{"formula": "SnGe4O9", "sg": "C2", "xc": "r²SCAN", "static ε_r": 19.4}
{"formula": "In2AlNSb2", "sg": "P3m1", "xc": "r2SCAN+rVV10", "volume per atom [Å³/atom]": 25.7}
{"formula": "CdI2-type SiS2", "case": "+3% biaxial (0001) strain at constant perpendicular cell length", "xc": "DSH", "calculated smallest direct gap [eV]": 3.222}
{"formula": "TaCo2B2", "sg": "I4/mmm", "case": "under biaxial strain of -0.75% in the (110) plane", "xc": "HSE", "N(E) within ~0.2 eV of E_F [states/eV per atom]": 0.322, "E_strain [meV per atom]": 2.462, "mean in-plane stress (negative in compression) [GPa]": -5.728}
{"formula": "MgCdHg2Te4", "sg": "Cm", "xc": "HSE", "calculated smallest direct gap [eV]": 0.802}
{"formula": "YSeF", "sg": "P4/nmm", "xc": "r²SCAN", "static ε_r": 16.7}
{"formula": "MgHg2Zn2Te5", "sg": "I-4m2", "xc": "GGA-PBEsol", "Debye temperature from elastic constants [K]": 170.7}
{"formula": "AuBO2", "sg": "Cc", "case": "on the lattice of AgBO2", "xc": "GGA-PBEsol", "remark": "doubtful", "static ε_r": 6.1}
{"formula": "CsKLi2Te2", "sg": "P4mm", "xc": "GGA-PBEsol", "electron band mass [m₀]": 0.25}
{"formula": "MnGa4", "sg": "Im-3m", "case": "under biaxial strain of -1% in the (111) plane", "xc": "GGA-PBEsol", "N(E) within ~0.4 eV of E_F [states/eV per atom]": 0.415, "highest Γ-point phonon frequency of the simulation cell [cm⁻¹]": 363.5, "largest local spin magnetic moment μ_spin [Bohr magnetons]": 1.000, "E_strain [meV per atom]": 2.299, "mean in-plane stress (negative in compression) [GPa]": -2.284, "observed": "unstrained MnGa4 (cubic PtHg4 type, Im-3m): ordered moment 0.8 μB (for Mn, 1.5 K, neutron powder diffraction)"}
{"formula": "IrGe2", "sg": "Fm-3m", "xc": "r²SCAN", "EPC constant λ": 0.815, "conduction-electron mean free path at 300 K [nm]": 5.374}
{"formula": "Sc4Se3SCl4", "sg": "Fmm2", "case": "under biaxial strain of -1% in the (001) plane", "xc": "r2SCAN+D3(BJ)", "lattice parameter along the a axis [angstrom]": 7.368, "lattice parameter b [angstrom]": 10.46, "length of lattice vector c [angstrom]": 14.85, "density ρ [g/cm³]": 3.428, "mean nearest-neighbour distance [angstrom]": 2.539, "shortest S nearest-neighbour distance [angstrom]": 2.574}